Simulation summary

Mo4ZrHfO16 (C2/m), +1% uniaxial strain along [100]
functional: GGA-PBEsol
remark: doubtful
effective mass of electrons: 0.91 m_e

CdGeZn2O4 (P2/m), on the lattice of CdSnZn2O4
functional: HSE
strong-absorption edge at α = 10 × 10⁴ cm⁻¹: 2.913 eV
optical reflectance for 589 nm light: 20.74 %
index of refraction n for 589 nm light: 2.673
k at 589 nm: 0.000
index of refraction n for 193 nm light: 1.720
k at 193 nm: 1.384

Nb6W5Ni (Immm)
functional: r²SCAN
bulk modulus B0: 232 GPa

Zn2NiMn (I4/mmm), at 3 GPa
functional: r²SCAN
V/N: 12.4 Å3/atom

PuIn2 (Fd-3m)
functional: r²SCAN
bulk modulus B0: 62 GPa

PtP (R-3m)
functional: HSE12
calculated bandgap energy: 0.00 eV

AgCrHf2 (P4/mmm)
functional: AM05
remark: doubtful: it includes the strain energy of another functional's geometry
formation energy from the elements: 0.01 eV/atom

ZnNiCo2Sc4 (R-3m)
functional: mBEEF
remark: doubtful: it includes the strain energy of another functional's geometry
formation energy from the elements: -0.37 eV/atom

FeSi-type AlPt, -2.4% uniaxial strain along [001]
functional: PET-MAD-S 1.6 (machine-learned potential)
energy difference ΔE with respect to the unstrained lattice: 5.369 meV per atom
stress along the uniaxial loading direction (positive for tension): -4.932 GPa

RuMg6S6O2 (I4/mmm)
functional: HSE
calculated density: 3.119 g/cm3
mean nearest-neighbor separation: 2.371 Å
a-axis lattice constant: 7.039 Å
length of lattice vector c: 10.13 Å
Ru-site bond length averaged over the 2 nearest neighbours: 1.971 Å

Sn2PdCu4Ag (Pmm2)
functional: PET-OMat-S (machine-learned potential)
remark: without LO-TO splitting
maximum zone-center phonon frequency (no LO-TO splitting): 199 cm-1

RuCoAg2Al6 (P3m1), -1.2% biaxial strain in the (10-10) plane
functional: GGA-PBEsol
electronic DOS in a window of about ±0.2 eV centered on the Fermi energy: 0.349 states/eV per atom
energy difference ΔE with respect to the unstrained lattice: 3.561 meV per atom
direction-averaged in-plane stress σip (positive for tension): -3.045 GPa

Tl3Zn3Ag2 (R32)
functional: HSE
calculated bandgap energy: 0.00 eV

SrGeSb2O8 (C2/m)
functional: SOGGA11
effective mass of electrons: 0.53 m_e

CaNiO2 (P4/mmm), at 4 GPa
functional: LDA
electronic DOS in a window of about ±0.2 eV centered on the Fermi energy: 0.674 states/eV per atom

Ag9InSn2 (P-6m2)
functional: PET-OMat-S (machine-learned potential)
remark: without LO-TO splitting
maximum zone-center phonon frequency (no LO-TO splitting): 151 cm-1

C6H18Si2Po (C2/c)
functional: SG4
mh* (harmonic average over directions): 2.803 m_e

SnGe2O6 (P-31m)
functional: MACE-MPA-0 (machine-learned potential)
C44: 115.0 GPa
ν_VRH: 0.258
longitudinal wave speed cL in a polycrystal: 7.318 km s⁻¹
vt (polycrystal): 4.178 km s⁻¹
Debye temperature from elastic constants: 630.7 K

YPd2Al (P63/mmc)
functional: r2SCAN+D3(BJ)
calculated bandgap energy: 0.00 eV

Au3Pd2La2 (C2/m), +1.5% biaxial strain in the (010) plane
functional: GGA-PBEsol
electronic DOS in a window of about ±0.2 eV centered on the Fermi energy: 0.445 states/eV per atom
energy difference ΔE with respect to the unstrained lattice: 2.786 meV per atom
direction-averaged in-plane stress σip (positive for tension): 1.409 GPa

CrCuS2 (P63/mmc)
functional: TASK
largest local spin magnetic moment μ_spin: 3.268 Bohr magnetons
expt.: CrCuS2 (R3m): ordered moment = 2.37 μB (for Cr, by neutron diffraction)

FeRh7 (I4/mmm)
functional: PBEsol+DMFT
largest persistent d-electron local moment in the paramagnet: 2.245 Bohr magnetons
maximum equal-time d-shell moment: 2.664 Bohr magnetons

Bi2PdSrO6 (R3)
functional: GGA-PBEsol
remark: doubtful: the cell is unstable against strain in DFT
C44: 39.29 GPa
ν_VRH: 0.438
longitudinal wave speed cL in a polycrystal: 3.932 km s⁻¹
vt (polycrystal): 1.306 km s⁻¹
Debye temperature from elastic constants: 180.2 K

V2WC2 (Cmc21)
functional: SevenNet-l3i5 (machine-learned potential)
lowest q = 0 optical phonon frequency ν_opt (minus sign if imaginary): 65.56 cm-1